Simulation summary

With HSE, we obtain for MnTcO3 in R-3 a theoretical direct band gap of 2.97 eV and a crystallographic density Dx of 5.91 g/cc.
Calculations on Cs₃V₂Br₉ in P6₃/mmc (double counting: following, kelvin: 600) with PBEsol+DMFT at 600 K, paramagnetic yield a paramagnetic bandgap Eg calculated with DMFT of 0.6 eV and a largest long-lived local moment of the paramagnet along a single axis from dynamical mean-field theory of 2.1 μ_B.
Calculations on CsFeO₂ in P4₁2₁2 with r2SCAN+U yield a theoretical Eg of 3.70 eV.
With HSEsol, we obtain for Cs3P7 in R3 an average volume per atom of 35.0 Å³ per atom.
With r2SCAN+rVV10, we obtain for K₄SeBr₂ in R-3m a crystallographic density Dx of 2.60 g/cc and a crystal binding energy relative to isolated atoms of 2.95 eV/atom.
With r2SCAN+U+rVV10, we obtain for FeTiF8 in P-1 an E_f of -2.80 eV/atom.
With r²SCAN, we obtain for spinel CdGa₂O₄ an average volume per atom of 11.4 Å³ per atom.
Calculations on Tl₂Cd₃(CN₂)₄ in C2/m with DD-r2SCANH with spin-orbit coupling yield a theoretical Eg of 2.90 eV.
With r2SCAN+U, we obtain for Rb₂AgNiF₆ in I4/mmm a net magnetic moment μ of 0.10 μB/atom.
With r²SCAN, we obtain for Sr₃Mg₄Hg₂Ge₆ in I4/mmm an E_f of -0.44 eV/atom.
With HSE, we obtain for Sn₂OICl in Cmme a theoretical direct band gap of 2.58 eV.
With r²SCAN, we obtain for BaPdSb in Pnma (ISPIN = 1) an E_f of -0.93 eV/atom.
Calculations on Sr2AlSbO6 in Fm-3m with r²SCAN yield an E_f of -2.79 eV/atom.
Calculations on Li₂(OH)Cl in Pmma with r2SCAN+rVV10 yield a crystallographic density Dx of 1.98 g/cc, a formation energy with respect to competing phases of 10 meV/atom and a crystal binding energy relative to isolated atoms of 3.79 eV/atom.
Calculations on NiVCl₆ in R-3 with r2SCAN+rVV10 yield an E_f of -1.26 eV/atom.
With r2SCAN+rVV10, we obtain for Cs₃W₂Br₉ in R3m a maximum magnetic moment on an individual atom of 1.28 μ_B and a saturation magnetization of 0.10 T.
With r²SCAN, we obtain for β-K₂CO₃ in C2/c an average volume per atom of 15.5 Å³ per atom. Experimentally, K2CO3 (P21/c) has a volume of 15.71 Å³/atom (diffraction).
Calculations on RbP₃O₈ in P1 with r²SCAN yield a high-frequency dielectric constant ε∞ (r2SCAN) of 1.99.
Calculations on USnTe4 in Imm2 with r2SCAN+rVV10 yield a crystallographic density Dx of 7.14 g/cc, a formation energy with respect to competing phases of 31 meV/atom and a crystal binding energy relative to isolated atoms of 3.85 eV/atom.
With r²SCAN, we obtain for CsRu(AsO4)2 in C2/m a crystallographic density Dx of 4.28 g/cc and a crystal binding energy relative to isolated atoms of 4.31 eV/atom.
With r2SCAN+U, we obtain for Sr₄Mn₃O₉ in P-6 a net magnetic moment μ of 0.00 μB/atom.
Calculations on Lu₂CoTcO₆ in P2₁/m with r2SCAN+U yield a net magnetic moment μ of 0.00 μB/atom.
Calculations on KLi₂Sb in Pmmn with HSE yield a theoretical direct band gap of 1.48 eV, a crystallographic density Dx of 2.64 g/cc and a formation energy with respect to competing phases of -14 meV/atom.
With r²SCAN, we obtain for Li₃CuS₂ in Ibam a crystallographic density Dx of 2.79 g/cc, a formation energy with respect to competing phases of 26 meV/atom and a crystal binding energy relative to isolated atoms of 3.59 eV/atom.